DFT results

Calculations on Ni (Fm-3m) (spins ferromagnetic) with DFT-PBE yield a maximum spin magnetic moment on a single atom of 0.702 μB. In the lab, Ni (Fm-3m) shows an ordered moment of 0.62 μB (for Ni, neutron scattering).
Calculations on Sr2HfTiO6 (P4/mmm) with DFT (LDA) yield an atomic volume of 12.5 Å3/atom.
With DFT (LDA), we obtain for LuFeTe3 (Pm-3m) (remark: doubtful) a formation energy of -0.01 eV per atom.
With DFT (LDA), we obtain for Sn3Ge (C2/m) a calculated bandgap energy of 0.00 eV.
Calculations on YCaPS (P4/mmm) (-1.6% (100) biaxial strain) with DFT-PBEsol yield an atomic volume of 21.7 Å3/atom.
With rev-vdW-DF2, we obtain for SnPbO2 (P4mm) (+3.6% (001) biaxial strain) an a of 4.062 Å, a lattice parameter c of 4.726 Å, a volumetric mass density of 7.623 g/cm³, a ⟨d_NN⟩ of 2.295 Å, a shortest Pb–neighbor distance in the first coordination shell of 2.389 Å and a distance from Pb to its farthest first-shell neighbor of 2.389 Å.
Calculations on GaInSe2 (P63mc) (-1% (0001) biaxial strain) with PET-OMat-S+D3(BJ) (machine-learned potential) yield a minimum optical phonon frequency ω_min at the Γ point (imaginary modes negative) of 18.13 cm⁻¹.
With DFT-PBEsol, we obtain for Ga3Nd (Pm-3m) (-0.8% (001) biaxial strain) a magnetic moment per atom of 0.00 μB/atom.
With DFT-PBEsol, we obtain for rock-salt yttrium monosulfide an electronic DOS in a window of about ±0.2 eV centered on the Fermi energy of 0.437 states/eV per atom, an avg. Fermi velocity v_F of 9.022 10⁵ m/s, an isotropic shear modulus μ (Hill approximation) of 49.67 GPa, a Hill-averaged Young's modulus of 128.6 GPa, an elastic stiffness c11 of 263.3 GPa and an elastic stiffness c12 of 24.51 GPa. When it is measured, the shear modulus is 48.9 GPa (from the elastic constants, on a single crystal), the Young's modulus is 125.5 GPa (single crystal, isotropic average of ultrasonic single-crystal elastic constants), the C11 is 250 GPa and the C12 is 20 GPa.
With SevenNet-0 (machine-learned potential), we obtain for gold (Au) an atomic volume of 18.1 Å3/atom. As measured, it has a volume of 16.96 Å³/atom (diffraction).
With DFT-PBEsol, we obtain for LiGeTaO5 (C2/c) ([010] axis strained uniaxially by -1.2%) a distance from O to its farthest first-shell neighbor of 1.973 Å and an average lateral strain of 0.227 %.
With DFT-PBE, we obtain for MoTaAs3 (C2/m) (-1% uniaxial strain along [100]) an electronic DOS in a window of about ±0.2 eV centered on the Fermi energy of 0.414 states/eV per atom, a strain energy per atom of 0.773 meV/atom and a σ (uniaxial, tension positive) of -1.445 GPa.
With PET-OMAD-S (machine-learned potential), we obtain for NbWTaP3 (Cm) an atomic volume of 15.0 Å3/atom.
Calculations on L12 Ni3Ge (Pm-3m) with DFT-PBE yield an avg. Fermi velocity v_F of 1.630 10⁵ m/s.
With DFT (r2SCAN), we obtain for Zr5C3Si2 (R-3m) (at 3 gigapascals) a calculated bandgap energy of 0.00 eV.
Calculations on ice VIII (H2O) (I41/amd) (-1% biaxial strain in the (001) plane) with revPBE+D3 yield an atomic volume of 5.6 Å3/atom. Measurements on unstrained H2O (I41/amd) find a volume of 6.20 Å³/atom (diffraction).
Calculations on a free-standing 2D crystal of tin(II) telluride (SnTe) with HSE06@PBE yield a calculated E_g^dir of 0.895 eV.
With DFT (r2SCAN), we obtain for AlBAs2 (R3m) a volumetric mass density of 4.258 g/cm³, a ⟨d_NN⟩ of 2.184 Å, an a of 3.694 Å, a lattice parameter c of 18.58 Å and an average distance from the Al site to its 4 nearest neighbors of 2.381 Å.
With DFT-PBE, we obtain for cubic PbHfO3 (Pm-3m) a formation energy of -2.60 eV per atom.
With DFT-PBEsol, we obtain for Zn3Hg2CdO6 (Cm) a shortest Cd–neighbor distance in the first coordination shell of 2.161 Å and a distance from Cd to its farthest first-shell neighbor of 2.223 Å.
Calculations on GaIn2S3 (Immm) (-1.5% (001) biaxial strain) with DFT-PBE yield an atomic volume of 21.5 Å3/atom.
With PET-OMAD-S (machine-learned potential), we obtain for rhombohedral LN (R3c) an isotropic shear modulus μ (Hill approximation) of 68.97 GPa, a Hill-averaged Young's modulus of 171.3 GPa, an elastic stiffness c11 of 201.1 GPa, an elastic stiffness c12 of 49.80 GPa, an elastic stiffness c13 of 67.76 GPa and an elastic stiffness c33 of 226.4 GPa. In the lab, LiNbO3 (R3c) shows a shear modulus of 68 GPa, a Young's modulus of 170 GPa, a C11 of 203 GPa (single crystal), a C12 of 54.7 GPa (trigonal ferroelectric, point group 3m, single crystal, 298 K, impedance spectroscopy resonance), a C13 of 75 GPa (trigonal, single crystal, 293 K, ultrasonic) and a C33 of 241.18 GPa (single crystal, constant electric field, ultrasonic).
With SevenNet-l3i5 (machine-learned potential), we obtain for Th2As2SeS (P21/m) (at 3 gigapascals) an atomic volume of 22.9 Å3/atom.
With DFT-PBE, we obtain for SnSiC2 (P63mc) (under +4.5% shear between [1-100] and [0001]) a harmonic mean of the directional hole effective masses of 0.471 m_0, a strain energy per atom of 7.782 meV/atom and a shear component of the stress tensor of 4.123 GPa.
With DFT-PBEsol, we obtain for a sheet of FeOCl (remark: not the ground state; doubtful) an electronic DOS in a window of about ±0.2 eV centered on the Fermi energy of 1.004 states/eV per atom and a maximum spin magnetic moment on a single atom of 3.350 μB.
Calculations on NaBH8O7 (P-1) (-1% (001) biaxial strain) with PBE+D3(BJ) yield a strain energy per atom of 0.497 meV/atom and a mean in-plane normal stress in the tension-positive convention of -0.550 GPa.
With DFT-PBEsol, we obtain for calcium chromite (CaCr2O4) (Imma) a polycrystalline longitudinal elastic wave velocity v_l of 6.302 km s⁻¹, a transverse elastic wave velocity in the polycrystal of 3.123 km s⁻¹ and a Θ_D (elastic) of 471.6 K.
With PET-OMAD-S (machine-learned potential), we obtain for Zn5S3SeTe (Imm2) an atomic volume of 21.4 Å3/atom.
Calculations on Fe3Y (R-3m) ([0001] axis strained uniaxially by +0.75%) with DFT (r2SCAN) yield an average lateral strain of -0.188 %.
Calculations on hexaindium heptasulfide (In6S7) (P21/m) with MACE-MPA-0 (machine-learned potential) yield a formation energy of -0.52 eV per atom.
Calculations on ReMoS2Te2 (Imm2) (+2% biaxial strain in (010), no Poisson relaxation) with DFT (r2SCAN) yield a ⟨d_NN⟩ of 2.507 Å, a shortest Re–neighbor distance in the first coordination shell of 2.344 Å and a distance from Re to its farthest first-shell neighbor of 2.354 Å.
With PBE+D3(BJ), we obtain for WTiS3Se (P3m1) (+0.75% (0001) biaxial strain) a strain energy per atom of 1.378 meV/atom and a mean in-plane normal stress in the tension-positive convention of 1.708 GPa.